First-principles data

beta-Nb2C in P-31m | MACE-MPA-0 (machine-learned potential) | formation energy: -0.51 eV/atom [lab value: Nb2C (phase not stated): formation enthalpy -194.97 kJ/mol, or -0.67359 eV/atom (298 K)]
ordered In0.2Ga0.2Al0.6Sb in Imm2 | HSE06 | bulk modulus: 53 GPa
Mg3PtCu2 in P4/mmm | r²SCAN | volume: 15.3 Å³/atom
Bi2Pd in C2/m | LDA | density of states within about 0.4 eV of the Fermi level: 0.433 states/eV per atom
TiSe in P63/mmc, under uniaxial strain of -0.5% in the [0001] direction | GGA-PBEsol | volume: 16.5 Å³/atom [lab value: unstrained TiSe (P63/mmc): volume 17.06 Å³/atom (diffraction)]
ordered Sr0.5Ca0.5SnTeS in P2/m | GGA-PBEsol | volume: 29.1 Å³/atom
Cu2ZnSiSe2Te2 in Fmm2 | r²SCAN | lattice constant a: 8.094 Å | lattice constant b: 8.215 Å | lattice constant c: 11.46 Å | density: 5.526 g/cm³ | mean distance to the nearest neighbour: 2.431 Å | shortest distance from Cu to its first shell of neighbours: 2.414 Å
Mg3Ru in P63/mmc | GGA-PBEsol | elastic constant C33: 165.0 GPa | elastic constant C44: 37.71 GPa | Poisson's ratio (Hill average): 0.308 | longitudinal speed of sound in a polycrystal: 5.381 km/s | transverse speed of sound in a polycrystal: 2.833 km/s | elastic Debye temperature: 365.1 K
Tl2HgSiSe4 in I-42m, at 2 GPa | GGA-PBEsol | volume: 24.7 Å³/atom
CoGa2 in P4/mmm | GGA-PBEsol | lowest optical phonon at the zone centre (negative if imaginary): 123.0 cm⁻¹ | resistivity from phonons at 300 K (in the basal plane): 7.655 μΩ cm | resistivity from phonons at 300 K (along c): 17.10 μΩ cm | electron-phonon coupling constant λ: 0.346 | electrons' mean free path at 300 K: 11.79 nm
La3YO6 in Cm | r²SCAN | static dielectric constant: 25.1
ordered In0.5Ga1.5Se2Te in Cm | CAM-B3LYP+SOC | calculated smallest direct gap: 3.920 eV
Cs3SeO4F in P-43m, fixed Cs3TeO4F cell | DD-RSH-CAM | calculated band gap: 9.00 eV
CsLiZnO2 in P3m1 | TM (remark: doubtful: the cell isn't fully relaxed) | volume: 14.7 Å³/atom
rhombohedral Al4C3 in R-3m, -1.5% uniaxial strain along [1-100] | r²SCAN | volume: 11.3 Å³/atom [lab value: unstrained Al4C3 (R-3m): volume 11.42 Å³/atom (diffraction)]
ordered Hf0.75Zr0.25Ta0.5Nb0.5Ge in C2 | r²SCAN | formation energy: -0.68 eV/atom